Calculated properties

Formula; Space group; System; Theory; Remark; Result
Ba2Pd12Bi7; P-3; -; r2SCAN+rVV10; -; volume 22 Å³ per atom
calcium bismuth chromium oxide Ca2BiCrO6; Cmc21; -; r2SCAN; -; "shear elastic modulus 33 GPa; E 86 GPa"
cerium platinum silicide CePtSi; I41md; -; r2SCAN; the magnetic order is undecided; net magnetization 0.0 μB per atom
copper nickel oxide Cu2NiO3; Pmmn; (100) slab; r2SCAN; -; surface energy per unit area 1.2 J m⁻²
strontium gallium oxide Sr3Ga2O6; I4/mmm; -; QSGW; -; calculated energy band gap 5.0 eV
lanthanum yttrium arsenide La2YAs2; P4/mbm; -; r2SCAN; the magnetic order is undecided; net magnetization 0.1 μB per atom
cadmium zinc selenide Cd2ZnSe3; Imm2; -; r2SCAN; -; "ρ 5.48 g/cm3; signed distance to the hull of all other phases (positive above) 9 meV/atom; cohesive energy per atom 2.65 eV per atom"
Ti-Ni-Zn compound Ti2Ni3Zn; P-3m1; -; r2SCAN; -; K_0 172 GPa
Ti2NF2; P-3m1; -; r2SCAN; -; volume 11 Å³ per atom
La5CuBi3; P63/mcm; -; r2SCAN+rVV10; -; "ρ 8.22 g/cm3; signed distance to the hull of all other phases (positive above) 30 meV/atom; cohesive energy per atom 4.56 eV per atom; density of states at the Fermi level 0.79 per eV per atom"
zirconium platinum nitride Zr4Pt2N; Fd-3m; -; r2SCAN; -; "surface energy of the most stable facet and termination 1.77 J m⁻²; work function ϕ of the energetically favoured termination of the easiest-to-form crystal face 2.97 eV"
InNb16V15O80; Cm; -; r2SCAN; -; "ρ 3.25 g/cm3; signed distance to the hull of all other phases (positive above) 40 meV/atom; cohesive energy per atom 6.24 eV per atom; density of states at the Fermi level 0.10 per eV per atom"
nickel(II) tellurite; Pnma; (001) slab; band alignment (HSE06, as a correction to r2SCAN+U); -; "HSE06 conduction band offset relative to GaAs 1.55 eV; valence-band discontinuity ΔE_v seen by holes from GaAs (HSE06 hybrid functional) 0.90 eV; lower of the electron and hole barriers from GaAs (HSE06, most stable facet) 0.90 eV"
strontium palladium arsenide Sr3PdAs2; Pnma; -; HSE06; -; calculated energy band gap 0.6 eV
titanium copper antimonide Ti5CuSb3; P63/mcm; (10-10) slab; r2SCAN+rVV10; -; electron work function 4.4 eV
ZnWO4; P2/c; -; a hybrid's calculation of manganese's light (HSE06 ΔSCF on r2SCAN+U's structure, scaled to measurement); -; Mn²⁺ emission energy 1.723 eV